Simulation summary

Compound & Symmetry & Method & Mean atomic volume [Å^3/atom] & measured \\
\hline
Sc8Rh4Co2NiPd & P2/m & DFT (PBEsol) & 16 & - \\
monoclinic ordered Bi2Te0.5Se2.5 & Cm & optB86b-vdW & 30 & - \\
cubic SnPd2Tm & Fm-3m & r2SCAN meta-GGA & 19 & volume = 19.14 Å³/atom (diffraction) \\
tetragonal SnPt4Sc5 & P4/mmm & DFT (PBEsol) & 18 & - \\
SnPbSeTe & I-4m2 & optB88-vdW & 32 & - \\
cubic Rh4Ti4AsP3 & P-43m & DFT (PBEsol) & 16 & - \\
tetragonal Mo2PbCaO8 & I-4 & PET-OMat-S (machine-learned potential) & 14 & - \\
monoclinic Cu7Ag2 & C2/m & EAM (force field) & 13 & - \\
hexagonal PtHf6Se2 & P-62m & PET-MAD-S 1.6 (machine-learned potential) & 19 & - \\
orthorhombic Sr2Li2AsP & Pmc2_1 & PET-OMAD-S (machine-learned potential) & 22 & - \\
trigonal Al2LaGe2 & P-3m1 & PET-OMat-S (machine-learned potential) & 23 & volume = 22.43 Å³/atom (diffraction) \\
tetragonal Ag2BeSiSe4 & I-4 & PET-OMat-S (machine-learned potential) & 23 & - \\
Bi2SSe2 & Pnma & SevenNet-l3i5 (machine-learned potential) & 28 & - \\
Zr2Mo3Ir & P63/mmc & PET-OMAD-S (machine-learned potential) & 17 & - \\
triclinic Al2RbKAs2O & P-1 & SevenNet-0+D3(BJ) (machine-learned potential) & 23 & - \\
trigonal AlInPSb & P3m1 & PET-MAD-S 1.6 (machine-learned potential) & 27 & - \\